First-principles data

When ZnS (F-43m) at ambient pressure is measured, the band gap is 3.7 eV (295 K, optical transmission). Calculations on zinc-blende ZnS in F-43m (at 10 GPa) with HSE06@PBE yield a computed Eg^dir of 3.954 eV.
With DFT-LDA, we obtain for InLi2Rh in F-43m a DOS within ~0.2 eV of EF of 0.344 states/eV per atom and an average electron speed at the Fermi level of 7.741 10⁵ m/s.
With HSE06@PBE, we obtain for AlO3Y in P3m1 a computed bandgap energy of 4.62 eV.
Calculations on Al2TaTi in I4/mmm with DFT (PBE) yield an atomic volume of 16.4 Å3/atom.
When TaN (P-6m2) at ambient pressure is measured, the volume is 10.78 Å³/atom (diffraction). With PET-MAD-S 1.6 (machine-learned potential), we obtain for theta-TaN in P-6m2 (at 12 GPa) an atomic volume of 10.3 Å3/atom.
Calculations on B2NP in P-4m2 with DFT-LDA yield a bulk modulus B of 237 GPa.
Calculations on RhRu in P4/mmm with SCAN yield an atomic volume of 13.3 Å3/atom.
With PET-OMAD-S (machine-learned potential), we obtain for LaP2Sc in P4/mmm an atomic volume of 23.0 Å3/atom.
With DFT (PBEsol), we obtain for O3-sodium cobalt oxide in R-3m (remark: doubtful) a hole effective mass (harmonic mean over directions) of 4.048 mₑ.
With DFT (PBEsol), we obtain for calcium monoselenide in P63/mmc an atomic volume of 31.1 Å3/atom.
With DFT-LDA, we obtain for GaInLi2Te4 in I-4 a hole effective mass (harmonic mean over directions) of 0.351 mₑ, a shear modulus (VRH average) of 12.15 GPa, an isotropic Young's modulus in the Voigt–Reuss–Hill (VRH) scheme of 32.22 GPa, a frequency of the highest optical mode at Γ in the computed cell of 354.7 cm⁻¹, an enthalpy of mixing ΔH_mix from the I-42d end members LiGaTe2 and LiInTe2 of 1.061 meV atom⁻¹ and a Poisson's ratio (Voigt–Reuss–Hill average) of 0.326.
As measured, CuAlO2 (R-3m) at ambient pressure has an electronic permittivity of 5.1 (single crystal, in the basal plane, fit to refractive-index dispersion from interference fringes). As measured, CuAlO2 (delafossite, R-3m) at ambient pressure has a thermal conductivity of 3.5 W/(m K) (298 K, bulk material). Calculations on delafossite copper aluminum dioxide in R-3m (under an applied pressure of 8 GPa) with DFT (PBEsol) yield a min. optical phonon freq. at Γ (imag. as negative) of 148.3 cm⁻¹, a relative permittivity εr (electronic contribution, averaged over directions) of 5.763, an orientation-averaged phonon thermal conductivity at room temperature of 79.04 W m⁻¹ K⁻¹, a 300 K lattice thermal conductivity (LTC) transverse to the c axis of 75.60 W m⁻¹ K⁻¹, a lattice contribution to the c-axis thermal conductivity at room temperature of 85.92 W m⁻¹ K⁻¹ and an average lattice thermal conductivity of the isotopically pure crystal at room temperature of 80.35 W m⁻¹ K⁻¹.